Calculated properties

GeSi3 [P-4m2], -0.75% biaxial strain in the (001) plane
functional: PET-OMAD-S (machine-learned potential)
mean lattice thermal conductivity at 300 K: 66.52 W/(m K)
lattice thermal conductivity across the c axis at 300 K: 68.75 W/(m K)
lattice thermal conductivity along the c axis at 300 K: 62.05 W/(m K)
mean lattice thermal conductivity at 300 K with a single isotope of each element: 73.39 W/(m K)
measured: Si0.75Ge0.25 (alloy, amorphous): thermal conductivity = 0.76 W/(m K) (298 K, cross-plane, sputtered film), thermal conductivity = 0.76 W/(m K) (film, differential 3-omega)

MgZnTe2 [P-4m2], 1 + 1 superlattice
functional: PET-OMAD-S (machine-learned potential)
mean lattice thermal conductivity at 300 K: 10.53 W/(m K)
lattice thermal conductivity across the c axis at 300 K: 11.20 W/(m K)
lattice thermal conductivity along the c axis at 300 K: 9.190 W/(m K)
mean lattice thermal conductivity at 300 K with a single isotope of each element: 10.88 W/(m K)

InGa2AlAs4 [R3m, No. 160]
functional: PET-MAD-S 1.6 (machine-learned potential)
mean lattice thermal conductivity at 300 K: 19.50 W/(m K)
lattice thermal conductivity across the c axis at 300 K: 23.18 W/(m K)
mean lattice thermal conductivity at 300 K with a single isotope of each element: 19.70 W/(m K)

KMgSb [P4/nmm]
functional: PBEsol
mean lattice thermal conductivity at 300 K: 3.262 W/(m K)
lattice thermal conductivity across the c axis at 300 K: 4.185 W/(m K)
lattice thermal conductivity along the c axis at 300 K: 1.416 W/(m K)
mean lattice thermal conductivity at 300 K with a single isotope of each element: 3.325 W/(m K)

MgZnO2 [P4/mmm], -1.5% uniaxial strain along [110]
functional: PET-MAD-S 1.6 (machine-learned potential)
mean lattice thermal conductivity at 300 K: 17.67 W/(m K)
lattice thermal conductivity across the c axis at 300 K: 19.74 W/(m K)
lattice thermal conductivity along the c axis at 300 K: 13.53 W/(m K)
mean lattice thermal conductivity at 300 K with a single isotope of each element: 18.20 W/(m K)

chalcopyrite MgSiAs2 [I-42d, No. 122], +0.8% equibiaxial strain in (100)
functional: PET-OMAD-S+D3(BJ) (machine-learned potential)
mean lattice thermal conductivity at 300 K: 6.086 W/(m K)
lattice thermal conductivity across the c axis at 300 K: 6.204 W/(m K)
lattice thermal conductivity along the c axis at 300 K: 5.851 W/(m K)
mean lattice thermal conductivity at 300 K with a single isotope of each element: 6.141 W/(m K)

SnPbS4 [P3m1, No. 156], (1,1) superlattice
functional: PET-OMAD-S+D3(BJ) (machine-learned potential)
mean lattice thermal conductivity at 300 K: 4.971 W/(m K)
lattice thermal conductivity across the c axis at 300 K: 6.979 W/(m K)
lattice thermal conductivity along the c axis at 300 K: 0.955 W/(m K)
mean lattice thermal conductivity at 300 K with a single isotope of each element: 5.047 W/(m K)

Mg2Zn6S5Se3 [P3m1, No. 156]
functional: PET-OMat-S (machine-learned potential)
mean lattice thermal conductivity at 300 K: 9.098 W/(m K)
lattice thermal conductivity across the c axis at 300 K: 10.52 W/(m K)
lattice thermal conductivity along the c axis at 300 K: 6.247 W/(m K)
mean lattice thermal conductivity at 300 K with a single isotope of each element: 9.458 W/(m K)

Mg4ZnO5 [Immm]
functional: r2SCAN
mean lattice thermal conductivity at 300 K: 21.05 W/(m K)
mean lattice thermal conductivity at 300 K with a single isotope of each element: 21.91 W/(m K)

MgAg2SiTe4 [I-4]
functional: PBEsol
remark: doubtful: two programs disagree under PBEsol
mean lattice thermal conductivity at 300 K: 1.124 W/(m K)
lattice thermal conductivity along the c axis at 300 K: 1.103 W/(m K)
mean lattice thermal conductivity at 300 K with a single isotope of each element: 1.134 W/(m K)

SnO2 [Fddd]
functional: r2SCAN
mean lattice thermal conductivity at 300 K: 24.67 W/(m K)
mean lattice thermal conductivity at 300 K with a single isotope of each element: 25.38 W/(m K)
measured: SnO2 (P42/mnm): thermal conductivity = 30.4 W/(m K) (328 K)

LiZnSbO4 [I-4]
functional: PBEsol
remark: doubtful: two programs disagree under PBEsol
mean lattice thermal conductivity at 300 K: 6.757 W/(m K)
lattice thermal conductivity across the c axis at 300 K: 4.687 W/(m K)
lattice thermal conductivity along the c axis at 300 K: 10.90 W/(m K)
mean lattice thermal conductivity at 300 K with a single isotope of each element: 6.813 W/(m K)

BaMg2As2 [I4/mmm, No. 139]
functional: PET-OMAD-S (machine-learned potential)
mean lattice thermal conductivity at 300 K: 3.122 W/(m K)
lattice thermal conductivity across the c axis at 300 K: 3.911 W/(m K)
lattice thermal conductivity along the c axis at 300 K: 1.545 W/(m K)
mean lattice thermal conductivity at 300 K with a single isotope of each element: 3.262 W/(m K)

MgGeN2 [R-3m], +0.5% uniaxial strain along [11-20]
functional: PBEsol
remark: doubtful
mean lattice thermal conductivity at 300 K: 17.57 W/(m K)
lattice thermal conductivity along the c axis at 300 K: 14.53 W/(m K)

Zr2SiGeO8 [I-4m2, No. 119]
functional: PET-OMAD-S (machine-learned potential)
mean lattice thermal conductivity at 300 K: 12.61 W/(m K)
lattice thermal conductivity across the c axis at 300 K: 11.69 W/(m K)
lattice thermal conductivity along the c axis at 300 K: 14.45 W/(m K)
mean lattice thermal conductivity at 300 K with a single isotope of each element: 12.80 W/(m K)

Bi2O2Se [I4/mmm]
functional: PBEsol
remark: doubtful
mean lattice thermal conductivity at 300 K: 2.684 W/(m K)
lattice thermal conductivity across the c axis at 300 K: 3.340 W/(m K)
lattice thermal conductivity along the c axis at 300 K: 1.373 W/(m K)
mean lattice thermal conductivity at 300 K with a single isotope of each element: 2.705 W/(m K)
measured: thermal conductivity = 1 W/(m K) (polycrystal, 295 K, measured total), thermal conductivity = 1.74 W/(m K) (single crystal, in the basal plane, 300 K, frequency-domain thermoreflectance), thermal conductivity = 0.92 W/(m K) (single crystal, along c, 300 K, frequency-domain thermoreflectance)

In8Bi7P [F-43m]
functional: r2SCAN
remark: doubtful; metallic, and in good metals electrons carry most of the heat; the lattice part leaves out scattering by electrons, so may be too high
mean lattice thermal conductivity at 300 K: 3.038 W/(m K)
mean lattice thermal conductivity at 300 K with a single isotope of each element: 3.039 W/(m K)

GaAl2As3 [I-4m2, No. 119], +2.4% equibiaxial strain in (110)
functional: PET-OMAD-S (machine-learned potential)
mean lattice thermal conductivity at 300 K: 30.41 W/(m K)
lattice thermal conductivity across the c axis at 300 K: 32.79 W/(m K)
mean lattice thermal conductivity at 300 K with a single isotope of each element: 30.70 W/(m K)

Al3PAs2 [P3m1, No. 156], +2% strain applied along the [1-100] axis
functional: PET-OMAD-S (machine-learned potential)
mean lattice thermal conductivity at 300 K: 42.74 W/(m K)
lattice thermal conductivity across the c axis at 300 K: 47.81 W/(m K)
lattice thermal conductivity along the c axis at 300 K: 32.58 W/(m K)
mean lattice thermal conductivity at 300 K with a single isotope of each element: 42.74 W/(m K)

MgHg2Se2Te [Imm2, No. 44]
functional: r2SCAN
remark: doubtful
mean lattice thermal conductivity at 300 K: 0.717 W/(m K)
mean lattice thermal conductivity at 300 K with a single isotope of each element: 0.720 W/(m K)

Al2Te3 [I41md]
functional: PET-OMAD-S (machine-learned potential)
mean lattice thermal conductivity at 300 K: 0.598 W/(m K)
lattice thermal conductivity across the c axis at 300 K: 0.604 W/(m K)
lattice thermal conductivity along the c axis at 300 K: 0.587 W/(m K)
mean lattice thermal conductivity at 300 K with a single isotope of each element: 0.605 W/(m K)

GeC7 [P-43m]
functional: r2SCAN
mean lattice thermal conductivity at 300 K: 128.8 W/(m K)
mean lattice thermal conductivity at 300 K with a single isotope of each element: 160.4 W/(m K)

wurtzite CdSe [P63mc, No. 186]
functional: PET-OMAD-S (machine-learned potential)
mean lattice thermal conductivity at 300 K: 7.882 W/(m K)
lattice thermal conductivity across the c axis at 300 K: 7.414 W/(m K)
lattice thermal conductivity along the c axis at 300 K: 8.818 W/(m K)
mean lattice thermal conductivity at 300 K with a single isotope of each element: 8.092 W/(m K)
measured: thermal conductivity = 9 W/(m K) (300 K, approximate), thermal conductivity = 6.2 W/(m K) (hexagonal, point group 6mm, single crystal, in the basal plane, 293 K), thermal conductivity = 6.9 W/(m K) (hexagonal, single crystal, along c)

Ga2AlP2As [Imm2, No. 44], +2% equibiaxial strain in (010)
functional: PET-OMAD-S (machine-learned potential)
mean lattice thermal conductivity at 300 K: 29.24 W/(m K)
mean lattice thermal conductivity at 300 K with a single isotope of each element: 29.80 W/(m K)